Compound, Space group, Case, Method, Remark, Result, experiment
Cl4F2SnTl2, "C2/m, no. 12", "(001) plane strained biaxially by +2%, remaining dimensions unchanged", rev-vdW-DF2, -, "calculated direct gap E_g,dir 3.078 eV", -
Ba5BiPO2, Cm, -, r²SCAN, -, average volume per atom 33 Å^3/atom, -
Zr3CdC, Cmcm, -, r²SCAN, -, mass density 6.949 g cm⁻³; avg. NN distance r_NN 2.450 Å; a 3.392 Å; b-axis length 12.10 Å; cell parameter along the c axis 9.272 Å; mean bond length between the Cd site and its 8 nearest neighbours 3.043 Å, -
Ca2Y4Au4ZnAgIn6, Imm2, -, BEEF-vdW, -, electronic density of states near the Fermi level (within about 0.4 eV) 0.411 states/eV per atom, -
Be2Mg3Se2Te3, "R3m, no. 160", -, PBEsol, -, CBM effective mass 0.22 m_0, -
CaO8P2Si, "C2/c, no. 15", -, PET-OMat-S (machine-learned potential), -, average volume per atom 11 Å^3/atom, -
CN2NbTi3, "Imm2, no. 44", -, PET-OMat-S (machine-learned potential), -, average volume per atom 12 Å^3/atom, -
intermetallic Ti2MoCu6, "P6/mmm, no. 191", 4.5 GPa, PBEsol, -, electronic density of states near the Fermi level (within about 0.2 eV) 0.376 states/eV per atom, -
gold tin antimonide Au2SnSb, "Imma, no. 74", -, r²SCAN, -, average volume per atom 23 Å^3/atom, -
β-InSe, P63/mmc, -, optB86b-vdW, -, "calculated direct gap E_g,dir 0.355 eV", "band gap 1.34 eV (single crystal, 17 K, optical absorption edge)"
zirconium tin selenide ZrSn2Se6, "P-3m1, no. 164", -, rev-vdW-DF2, -, bulk elastic modulus 33 GPa, -
intermetallic Hf3V2In3, "Immm, no. 71", -, r²SCAN, -, ΔH_f 0.0 eV atom⁻¹, -
coesite (O2Si), -, uniaxially strained by -2.4% along [001], r²SCAN, -, "m_h* (harmonic average over directions) 3.289 m_0; energy relative to the unstrained structure 3.002 meV atom⁻¹; uniaxial stress (+ tensile, − compressive) -3.171 GPa", -
FePd6Ni2, Fmmm, -1.2% biaxial strain in the (001) plane, EAM (force field), -, average volume per atom 14 Å^3/atom, -
Br4Rb2S, "I4/mmm, no. 139", applied [100]–[001] shear of +1.5%, HSE06, doubtful: two programs disagree under PBEsol, m_h* (harmonic average over directions) 6.952 m_0, -
Ba2SiSSe3, P21/m, -, PBEsol, -, CBM effective mass 0.74 m_0, -
Pt5GaAs, P4/mmm, -, r2SCAN+rVV10, -, electronic density of states near the Fermi level (within about 0.2 eV) 0.154 states/eV per atom, -
CH4N2O, "Pnma, no. 62", 4 GPa, TASK, -, calculated band gap 6.4 eV, -
alpha-CF4, "C2/c, no. 15", 0.5 GPa, HSE06+D3, -, calculated band gap 12.0 eV, -
LiSc4Ir2, R-3m, -, PBEsol, -, electronic density of states near the Fermi level (within about 0.2 eV) 0.880 states/eV per atom; Hill-averaged shear modulus G_H 29.56 GPa; E_VRH 81.20 GPa; C11 142.1 GPa; C12 85.87 GPa; C13 91.04 GPa, -
ordered W0.75Mo0.25O3, "I4mm, no. 107", +1% equibiaxial strain in (110), HSE06, -, average volume per atom 14 Å^3/atom, -
Fe2NiB3, R32, -, PET-OMat-S (machine-learned potential), -, average volume per atom 8 Å^3/atom, -
intermetallic Ru9Al, "P-6m2, no. 187", -, SevenNet-0 (machine-learned potential), -, ΔH_f 0.0 eV atom⁻¹, -
RuSbP, Pmn21, -, PBEsol0, -, calculated band gap 1.4 eV, -
CGe6Si5, "P3m1, no. 156", -, PET-OMAD-S (machine-learned potential), -, Hill-averaged shear modulus G_H 46.51 GPa; E_VRH 117.5 GPa; C11 146.3 GPa; C12 51.40 GPa; C13 43.98 GPa; C33 173.0 GPa, -
AsTe2, "P-3m1, no. 164", -, AM05, "doubtful: the k-mesh, or the interpolation on it, may be too coarse", electronic density of states near the Fermi level (within about 0.2 eV) 0.663 states/eV per atom; average Fermi velocity 9.380 10⁵ m/s, -
CaLaIrZn, Amm2, "-2.25% uniaxial strain along [001], other dimensions held", r²SCAN, -, avg. NN distance r_NN 2.816 Å; minimum distance from Ca to its nearest neighbors 3.063 Å; longest Ca–X distance (X = first-shell neighbor) 3.196 Å, -
potassium ruthenium oxide K4RuO4, "C2/m, no. 12", -, MACE-MPA-0 (machine-learned potential), -, average volume per atom 20 Å^3/atom, -
C11H7N, P21, at 3 GPa, r2SCAN+D3(BJ)-ATM, -, average volume per atom 8 Å^3/atom, "C11H7N (P21) at ambient pressure: volume 10.20 Å³/atom (100 K, diffraction)"
intermetallic LaZr2Pb, "Cmcm, no. 63", -, PBEsol, -, average volume per atom 27 Å^3/atom, -
intermetallic Sr2Au2Bi, "Cmmm, no. 65", -, MACE-MPA-0 (machine-learned potential), -, average volume per atom 29 Å^3/atom, -
Mg2O6SbSc, "R3, no. 146", -, BEEF-vdW, -, lowest optical-branch frequency at the BZ center (negative for an imaginary mode) 208.5 cm-1, -